First-principles data

Ca2Au2Pb (P4/mbm), -1% uniaxial strain parallel to [110] by PBEsol -> V/N 24.2 A^3/atom; vs expt.: unstrained Ca2Au2Pb (P4/mbm): volume = 24.72 Å³/atom (293 K, diffraction)
LiSbTe2 (P-3m1), -2% uniaxial strain parallel to [0001] by vdW-DF-cx (remark: without LO-TO splitting) -> ω_max(Γ) 290 1/cm
YAl3O6 (C2/m) by GLLB-SC -> electron effective mass m* 0.45 m_0
HfTi7Si7Ge (Pm), +4.5% equibiaxial strain in (001), other strain components zero by r2SCAN -> average DOS within approximately ±0.4 eV of the Fermi level 0.438 states/eV per atom, elastic strain energy 61.58 meV atom⁻¹, mean biaxial stress (tension positive) 13.05 GPa